At the DFT-r2SCAN level, PdO2F in C2221 shows an E_form of -0.57 eV per atom.

According to r²SCAN+D4, rhombohedral CaZnO2 in R-3m (remark: doubtful: it includes the strain energy of another functional's geometry) has an E_form of -2.29 eV per atom.

At the r²SCAN+rVV10 level, cubic MoCo2 in Fd-3m shows an E_form of 0.06 eV per atom.

At the AM05 level, monoclinic ordered BeSn0.5Ge0.5BiAs in C2 (remark: doubtful: it includes the strain energy of another functional's geometry) shows an E_form of 0.10 eV per atom.

According to DFT-HSE06, BaMgAl3 in I-4m2 has an E_form of -0.24 eV per atom.

According to PET-OMat-S+D3(BJ) (machine-learned potential), orthorhombic SrAl2S2Se2 in Cccm has an E_form of -1.41 eV per atom.

At the DFT-PBEsol level, cubic Rb2SiH6 in Fm-3m shows an E_form of -0.23 eV per atom.

According to DFT-PBEsol, orthorhombic SrPbSb2O4Cl2 in Amm2 has an E_form of -1.76 eV per atom.

At the DFT (LDA) level, rhombohedral ordered Mg0.25Zn0.75S0.5Te0.5 in R3m shows an E_form of -0.64 eV per atom.

At the DFT-HSE06 level, orthorhombic TiIrAuCu in Pmmm (remark: doubtful: it includes the strain energy of another functional's geometry) shows an E_form of -0.34 eV per atom.

According to DFT (LDA), In2AlGaSe4 in Cm (remark: doubtful: it includes the strain energy of another functional's geometry) has an E_form of -0.50 eV per atom.

At the DFT-PBEsol level, cubic Cu3TaSe4 (copper tantalum selenide) in P-43m shows an E_form of -0.29 eV per atom.

At the MACE-MPA-0 (machine-learned potential) level, monoclinic Sb2Ti4O11 in C2/m shows an E_form of -2.67 eV per atom.

According to PET-OMat-S (machine-learned potential), hexagonal HfAuAl in P-6m2 has an E_form of -0.56 eV per atom.

According to DFT-HSE06, orthorhombic TaTi3Mo4 in Pmmm has an E_form of 0.00 eV per atom.

According to PET-OMAD-S (machine-learned potential), cubic TaAl3 (tantalum trialuminide) in Pm-3m has an E_form of -0.14 eV per atom. Experimentally, TaAl3 (I4/mmm) has a formation enthalpy of -26.1 kcal/mol (298 K).

According to DFT-PBEsol, orthorhombic V5Pb in Cmmm has an E_form of 0.15 eV per atom.

At the BLYP level, tetragonal HfGeO4 (hafnium germanate) in P-42_1m shows an E_form of -2.56 eV per atom.

According to PBEsol+D3(BJ), orthorhombic AgHg2BS4 in Pmn2_1 (remark: doubtful: it includes the strain energy of another functional's geometry) has an E_form of -0.32 eV per atom.

At the r²SCAN+SOC level, Cd4HgZnTe6 in P3m1 shows an E_form of -0.48 eV per atom.

According to RPA@r²SCAN, TaNb2TiC4 in P3m1 has an E_form of -0.20 eV per atom.

According to TM, tetragonal LaPtGeN in P4/nmm has an E_form of -1.01 eV per atom.

According to DFT-r2SCAN, rhombohedral Ag3AuSe2 in R-3c has an E_form of -0.10 eV per atom. Experiment gives Ag3AuSe2 (I4132) a formation enthalpy of -77.17 kJ/mol (powder, 298.15 K, EMF of solid-state galvanic cells).

According to DFT-HSE06, orthorhombic AgTaTe3 in Cmcm (remark: doubtful: it includes the strain energy of another functional's geometry) has an E_form of -0.32 eV per atom.

According to PBEsol+D3(BJ), SrCaZnAs2 in Cmc21 (remark: doubtful: it includes the strain energy of another functional's geometry) has an E_form of -1.01 eV per atom.

According to DFT-HSE06, TaW4Ru in P-3m1 has an E_form of -0.01 eV per atom.

According to BEEF-vdW, rhombohedral ordered Zn0.8Hg0.2Te in R3m has an E_form of -0.37 eV per atom.

According to DFT (LDA), tetragonal YAg2In4 in P4/mmm has an E_form of -0.28 eV per atom.

At the DFT-HSE06 level, tetragonal HfIr2Ga in I4/mmm shows an E_form of -0.99 eV per atom.

According to rVV10, triclinic ordered SnS0.5Se1.5 in P-1 has an E_form of -0.34 eV per atom.

According to SOGGA, hexagonal CuSn in P6/mmm has an E_form of -0.01 eV per atom.

At the DFT-HSE06 level, rhombohedral RaNiBr6 in R-3m shows an E_form of -1.06 eV per atom.